- SbTaS₂Se₂ [P6̄m2, no. 187], +1% strain along the [112̄0] axis, no transverse cell relaxation: PBE+D3(BJ) average distance from each atom to its closest neighbor 2.631 Å, distance from sulfur to the closest atom in its first coordination shell 2.650 Å, maximum distance from S to its first-shell neighbors 2.659 Å
- Al₂TaNbSe₈ [C2/m, no. 12]: DFT (LDA) E_form -0.67 eV/atom
- Ag2Au [P63/mmc], at 6 GPa: EAM (force field) atomic volume 16.6 Å³/atom
- 8H-zinc monosulfide, (101̄0) biaxial strain, ε∥ = -1.5%, ε⊥ = 0: DFT-PBE hole effective mass (harmonic mean over directions) 0.407 mₑ, ΔE vs. the undeformed cell 5.579 meV/atom, mean in-plane normal stress in the tension-positive convention -2.637 GPa; vs measured: unstrained ZnS (phase not stated): hole mass 0.59 m_e
- Mg3Ti2O7 [Cmc21], +1.2% biaxial strain in the (001) plane: DFT-PBEsol atomic volume 10.2 Å³/atom
- trigonal tellurium [P3₂21, no. 154]: PBE+D2 atomic volume 32.3 Å³/atom; vs measured: volume 34.00 Å³/atom (diffraction)
- GeSi₄ [R3̄m, no. 166], +3.6% shear deformation between [112̄0] and [11̄00]: GFN1-xTB (tight binding) (remark: doubtful: the gap is so narrow that the bands may be crossed or inverted) computed band-gap energy 0.09 eV; vs measured: Si0.8Ge0.2 (alloy, amorphous): optical gap 1.62 eV (film, hydrogenated (a-Si1-xGex:H), glow discharge)
- Ga₄SnO₈ [C2/m, no. 12]: DFT-PBE E_form -1.80 eV/atom
- β-titanium: vdW-DF-cx atomic volume 16.5 Å³/atom; vs measured: volume 17.68 Å³/atom (298 K, diffraction)
- WTeMo₂O₁₂ [P4, no. 75], (100) plane strained biaxially by -2.25%: DFT-PBEsol (remark: doubtful) hole effective mass (harmonic mean over directions) 1.749 mₑ
- Ga₇Te₁₀ [R32, no. 155], under 6 GPa pressure: PET-MAD-S 1.6 (machine-learned potential) atomic volume 27.3 Å³/atom; vs measured: Ga7Te10 (R32) at ambient pressure: volume 31.10 Å³/atom (diffraction)
- Ti₂CoNiGe₂ [Pmn2₁, no. 31], (001) plane strained biaxially by +2.4%: PET-OMat-S (machine-learned potential) atomic volume 14.3 Å³/atom